Simulation summary

r2SCAN predicts that Sn_Sb in K₂Sb₂Al₂O₇ [No. 164] (substitution level 1/4) has a calculated widest band gap in the vicinity of the Fermi level of 2.373 eV and a calculated energy of the lowest unoccupied state relative to the highest occupied state of 1.072 eV.
HSE06@PBE predicts that a neutral Ga-on-In antisite (site 4 of 4) in In4GaAlN6 [P3m1] (36-atom cell) has a calculated widest band gap in the vicinity of the Fermi level of 1.393 eV and a calculated energy of the lowest unoccupied state relative to the highest occupied state of 1.393 eV.
HSE06@PBE gives a neutral O vacancy in tetragonal ZrOS [P4/nmm] (24-atom cell) a calculated widest band gap in the vicinity of the Fermi level of 1.614 eV and a calculated energy of the lowest unoccupied state relative to the highest occupied state of 1.614 eV.
HSE06@PBE gives Si_Ge[0] in GeSiO₄ [No. 31] (supercell size: 48 atoms) a calculated widest band gap in the vicinity of the Fermi level of 4.957 eV and a calculated energy of the lowest unoccupied state relative to the highest occupied state of 4.957 eV.
RPBE predicts that AlIn3P4 [P-43m] has a calculated widest band gap in the vicinity of the Fermi level of 1.570 eV and a calculated energy of the lowest unoccupied state relative to the highest occupied state of 1.570 eV. When AlIn3P4 (alloy, P63mc) is measured, the band gap is 2.05 eV (nanostructure, 300 K, cathodoluminescence).
PBE predicts that Va_O[0] (site 2 of 6) in ZrHf₃O₈ [No. 25] (supercell size: 24 atoms) has a calculated widest band gap in the vicinity of the Fermi level of 2.491 eV and a calculated energy of the lowest unoccupied state relative to the highest occupied state of 1.196 eV.
AM05 predicts that ZnMgO₂ [No. 156] has a calculated widest band gap in the vicinity of the Fermi level of 1.525 eV and a calculated energy of the lowest unoccupied state relative to the highest occupied state of 1.525 eV. Experimentally, Mg0.5Zn0.5O (alloy) has a band gap of 4.5 eV (film).
r2SCAN predicts that S_Se[0] in NaLuSSe [No. 109] (supercell size: 32 atoms) has a calculated widest band gap in the vicinity of the Fermi level of 2.354 eV and a calculated energy of the lowest unoccupied state relative to the highest occupied state of 2.354 eV.
PBE predicts that Va_Se[0] (site 5 of 7) in MoW₃Se₇Te [No. 8] (supercell size: 24 atoms) has a calculated widest band gap in the vicinity of the Fermi level of 0.468 eV and a calculated energy of the lowest unoccupied state relative to the highest occupied state of 0.468 eV.
PBEsol predicts that TiZrBa₂O₆ [No. 225] has a calculated widest band gap in the vicinity of the Fermi level of 2.303 eV and a calculated energy of the lowest unoccupied state relative to the highest occupied state of 2.303 eV. In the lab, TiZrBa2O6 (alloy, Pm-3m) shows a band gap of 3.3 eV (diffuse reflectance).
LDA predicts that ZnCd₄MgS₆ [No. 156] has a calculated widest band gap in the vicinity of the Fermi level of 1.149 eV and a calculated energy of the lowest unoccupied state relative to the highest occupied state of 1.149 eV.
PBE0@PBE gives As_B[0] in cristobalite-type BAsO₄ (supercell size: 30 atoms) a calculated widest band gap in the vicinity of the Fermi level of 5.162 eV and a calculated energy of the lowest unoccupied state relative to the highest occupied state of 5.162 eV.